DFT results

Crystal	Space group	System	experiment	Theory	Result
orthorhombic YbFO	-	-	-	r2SCAN	energy of formation -2.6 eV per atom
hcp holmium	-	-	volume = 31.12 Å³/atom (diffraction)	r2SCAN	volume 32 Å³ per atom
purple tungsten oxide (W₁₈O₄₉)	P2/m	-	formation enthalpy = -13800 kJ/mol (monoclinic)	vdW-DF-cx	energy of formation -2.2 eV per atom
KI	Fm-3m	-	C44 = 3.7 GPa (295 K)	rev-vdW-DF2	elastic constant C33 33.3 GPa; elastic constant C44 3.7 GPa; elastic constant C66 3.7 GPa
ceria (CeO2)	Fm-3m	-	bulk modulus = 195 GPa (cubic fluorite, single crystal, high-pressure single-crystal XRD)	vdW-DF3-opt2	bulk modulus 183 GPa
rock-salt thorium(IV) carbide	-	-	formation enthalpy = -123.8 kJ/mol (298 K, standard enthalpy of formation)	revTPSS	energy of formation -0.4 eV per atom
cubic spinel cadmium dichromium tetraoxide	-	-	-	revPBE	energy of formation -1.6 eV per atom
Mn₇SiO₁₂	I4₁/acd	-	-	LAK	spin moment of Mn 4.16 μB
α-arsenic(III) telluride	C2/m	-	formation enthalpy = -37.7 kJ/mol (monoclinic, 298.15 K)	rev-vdW-DF2	energy of formation 0.0 eV per atom
rock-salt thulium(II) telluride	-	4f states included as valence states, at the r2SCAN+U-optimized geometry	band gap = 0.3 eV (approximate value)	B3LYP	theoretical band gap 1.0 eV
spinel zinc manganese oxide	-	-	band gap = 1.7 eV (spinel, p-type)	PBE+U	theoretical band gap 1.3 eV
Cs2AgSbCl6 double perovskite	Fm-3m	-	-	PBE	theoretical band gap 1.4 eV
cubic trivanadium silicide	-	-	a = 4.723 Å (A15, with 0.4% Fe, Mn)	BLYP	lattice constant a 4.754 Å
Li2ZnSnSe4	Pc	on the r2SCAN structure	band gap = 2.0 eV (monoclinic)	HISS	theoretical least direct gap 2.96 eV
iseite (Mo₃Mn₂O₈)	-	-	a = 5.8, c = 10.242 Å (293 K, diffraction)	optB88-vdW	lattice constant a 5.824 Å; lattice constant c 10.167 Å
B19 PtMo	-	-	-	B3LYP	volume 16 Å³ per atom